When FeTaZr (No. 74) is calculated with r2SCAN with spin–orbit coupling, the magnetic anisotropy constant is 1.89 MJ/m³ and the magnetic anisotropy energy is 0.62 meV per magnetic atom.
When BaV2O8Se (Pnma) is measured, the band gap is 2.13 eV (powder, UV-vis diffuse reflectance). We ran G0W0 and the Bethe-Salpeter equation, for the lowest exciton, which may be dark or indirect on BaV₂O₈Se (No. 62) (on the r2SCAN structure) and found that its theoretical optical gap is 2.46 eV.
We ran r2SCAN on AuCo₃Sc₄ (No. 123) and found that its field gradient Vzz (Au) is -23.6 ×10²¹ V/m², its field gradient's asymmetry (Au) is 0.00, its quadrupole coupling size (Au) is 312 MHz and its highest NQR line (Au) is 156 MHz.
We ran r2SCAN shifted to the HSE06 gap on Sr2ZnUS5 (Cmc21) and found that its direct absorption at 589 nm is 0.00 per μm and its efficiency of an ideal solar cell 0.5 μm thick by direct absorption is 16.0 %.